PBE+D3(BJ) gives MoW<sub>3</sub>S<sub>4</sub>Se<sub>4</sub> [Cm, monoclinic] (-1.6% biaxial strain in the (100) plane) a longest S bond length in the first coordination shell of 2.397 Å and a strain perpendicular to the (100) plane of 0.599 %. DFT (PBE) gives LaAgO<sub>2</sub> [R-3m, rhombohedral] a CBM effective mass of 0.39 m0. DFT (PBE) predicts that CoFeB<sub>2</sub> [Amm2, orthorhombic] has a density of states N(E) averaged over approximately E<sub>F</sub> ± 0.2 eV of 0.630 states/eV per atom, an average v<sub>F</sub> of 2.050 10⁵ m/s, a near-E<sub>F</sub> spin polarization of -30.33 % and a maximum site-projected spin moment of 0.981 μ_B. DFT (PBEsol) predicts that Ni<sub>7</sub>Si<sub>4</sub> [P-6m2, hexagonal] has an elastic stiffness c33 of 340.8 GPa, an elastic stiffness c44 of 53.48 GPa, a Poisson's ratio ν<sub>H</sub> in the Hill approximation of 0.346, a speed of sound (longitudinal, polycrystalline) of 6.527 km s⁻¹, a shear sound speed (polycrystalline) of 3.165 km s⁻¹ and a θ<sub>D</sub> from the mean sound velocity of 474.0 K. DFT (PBE) gives Sn<sub>3</sub>In<sub>5</sub>Au<sub>3</sub>Sb [Amm2, orthorhombic] (+0.75% biaxial strain in the (001) plane) a theoretical E<sub>gap</sub> of 0.00 eV. PW91 predicts that a 2D form of indium monosulfide (+1% biaxial strain in its plane) has an electron affinity of 3.79 eV. DFT-LDA gives ordered SnS<sub>0.5</sub>Se<sub>1.5</sub> [P-6m2, hexagonal] (remark: doubtful) a density of states N(E) averaged over approximately E<sub>F</sub> ± 0.4 eV of 0.408 states/eV per atom. DFT (PBEsol) gives Pt<sub>5</sub>Pd<sub>4</sub>Fe<sub>2</sub>Mn [Pmm2, orthorhombic] (+2% uniaxial strain along [010]) an average volume per atom of 14.3 Å³/atom. DFT-LDA gives TaYBr<sub>7</sub>Cl [P1, triclinic] (+1.2% biaxial strain in the (100) plane) a hole effective mass (harmonic mean over directions) of 1.016 m0, a strain-induced change in total energy of 0.952 meV/atom and an average in-plane stress (tensile positive) of 0.434 GPa. DFT (PBEsol) predicts that ordered Sc<sub>0.5</sub>In<sub>0.5</sub>N [R-3m, rhombohedral] (at 4 GPa) has a softest optical mode frequency at q = 0 (negative if unstable) of 141.7 1/cm. DFT (PBEsol) predicts that Al2NP [P3m1] (+6.75% shear strain between [0001] and [1-100]) has a softest optical mode frequency at q = 0 (negative if unstable) of 145.3 1/cm. DFT-LDA gives NbNiSi [F-43m] (at 4.5 GPa) an average volume per atom of 14.1 Å³/atom. r2SCAN meta-GGA predicts that Hf2P [P-62m] (+1.5% biaxial strain in the (0001) plane) has a density of states N(E) averaged over approximately E<sub>F</sub> ± 0.2 eV of 0.750 states/eV per atom, a strain-induced change in total energy of 7.090 meV/atom and an average in-plane stress (tensile positive) of 3.868 GPa. MACE-MPA-0+D3(BJ) (machine-learned potential) predicts that Sc<sub>2</sub>Zn<sub>2</sub>CdO<sub>6</sub> [R3m, rhombohedral] has a softest optical mode frequency at q = 0 (negative if unstable) of 39.44 1/cm. As measured, Au3Li (Pm-3m) has a volume of 15.68 Å³/atom (diffraction). RPBE gives Au<sub>3</sub>Li [Pm-3m, cubic] an average volume per atom of 17.5 Å³/atom. PET-OMat-S (machine-learned potential) predicts that Al<sub>10</sub>MnTa [P312, trigonal] has a bulk modulus B<sub>0</sub> of 106 GPa.